| compound | space group | case | experimental value | theory | remark | result |
|---|---|---|---|---|---|---|
| orthorhombic Cs3InSb2 | Ibam, No. 72 | - | - | r2SCAN+rVV10 | - | mean atomic volume 46.1 Å3/atom |
| NaMgPt6Ag2B2 | P6/mmm | - | - | r2SCAN | - | heat of formation -0.41 eV per atom |
| trigonal Ra2N | P-3m1, No. 164 | - | - | r2SCAN+D4 | - | E_exf per unit area 40.0 meV Å⁻²; exfoliation energy per unit area without the van der Waals term 35.0 meV Å⁻² |
| triclinic Ga7As3O18 | P-1, No. 2 | - | - | r2SCAN | - | bulk modulus 154 GPa |
| zircon-type HoVO4 | - | - | band gap = 3.79 eV (optical absorption) | G0W0 with the Bethe-Salpeter equation (from r2SCAN) | 4f levels left out | calculated optical gap E_opt from G_0W_0 plus the Bethe-Salpeter equation 4.22 eV; lowest direct excitonic transition energy from G₀W₀ and the Bethe–Salpeter equation 4.22 eV; calculated E_b of the optical-gap exciton 0.98 eV |
| rhombohedral ScInSe3 | R3m, No. 160 | - | - | a fit to the RPA's screening (on r2SCAN's bands) | - | screening parameter 1.24 Å⁻¹ |
| monoclinic In3AsP2 | Cc, No. 9 | - | - | G₀W₀@r2SCAN (with r2SCAN's spin-orbit coupling added) | - | calculated direct bandgap E_g,dir (G0W0 with SOC) 0.99 eV; lowest direct bandgap relative to the fundamental bandgap (one-shot GW with spin-orbit interaction) 0.00 eV |
| chalcopyrite AgAlS2 | - | - | - | DD-RSH-CAM with spin-orbit coupling | - | calculated E_g^dir − E_g (DD-RSH-CAM) 0.00 eV |
| B2 RhBe | - | (110) surface | - | RPBE | - | DFT (RPBE) adsorption energy for N* -0.03 eV; DFT (RPBE) adsorption energy for O* -0.45 eV; nitrogen adsorption energy minus oxygen adsorption energy calculated with the RPBE functional 0.42 eV |
| tetragonal LiCuGaAlS4 | I-4, No. 82 | (100) surface | - | r2SCAN | - | surface energy γ 0.78 J m-2 |
| tetragonal V2O5 | I-4, No. 82 | - | - | r2SCAN+rVV10 | - | magnetic moment per atom 0.00 μ_B/atom |
| tetragonal Fe2RhAl2 | I4/mmm, No. 139 | - | - | r2SCAN | the magnetic order is undecided | largest atomic magnetic moment 2.56 μ_B; spontaneous magnetization 0.85 T; unsigned degree of spin polarisation at E_F 41 %; energy gain of the FM state over the most stable alternative spin configuration 1 meV per magnetic atom |
| tetragonal Sc2ZrS4 | I4/mmm, No. 139 | - | - | r2SCAN | - | mean atomic volume 19.6 Å3/atom |
| orthorhombic CuGeO3 | Pmma | - | - | r2SCAN+U+rVV10 | - | largest atomic magnetic moment 0.73 μ_B; spontaneous magnetization 0.00 T; energy gain of the FM state over the most stable alternative spin configuration -13.9 meV per magnetic atom |
| B1 HoS | - | (100) surface | - | r2SCAN | - | vacuum work function 2.28 eV |
| rhombohedral Ba3BeO4 | R-3c, No. 167 | - | - | r2SCAN+rVV10 | - | mass density 5.81 g cm⁻³; signed distance to the hull of all other phases (positive above) -14 meV per atom; energy of cohesion 5.67 eV per atom |
| Cu4GeSiS6 | Pc | - | - | HSE06 | - | calculated E_g (direct) 1.71 eV; calculated SOC-corrected band gap 1.71 eV; mass density 4.15 g cm⁻³; signed distance to the hull of all other phases (positive above) 2 meV per atom |
| tetragonal ZnGa2GeN4 | P-42m, No. 111 | - | - | r2SCAN | - | heat of formation -0.46 eV per atom |
| monoclinic Sc2Hf3Pt3Cu2Sn5 | C2, No. 5 | - | - | HSE06 | - | calculated E_g (direct) 0.79 eV |
| monoclinic CuAlGeSiP4 | Pc, No. 7 | - | - | r2SCAN | - | mean atomic volume 18.9 Å3/atom |
| orthorhombic RhPt2 | Cmcm, No. 63 | (131) surface | - | r2SCAN+rVV10 | - | surface energy γ 2.22 J m-2 |
| Ca3NiP2 | Pnma | - | - | r2SCAN | - | calculated bandgap 0.00 eV |
| tetragonal Zn2SnGeAs4 | I-4, No. 82 | (102) surface | - | r2SCAN | - | surface energy γ 0.72 J m-2 |
| monoclinic Y5GaTe4 | C2/c, No. 15 | - | - | r2SCAN+rVV10 | - | heat of formation -1.45 eV per atom |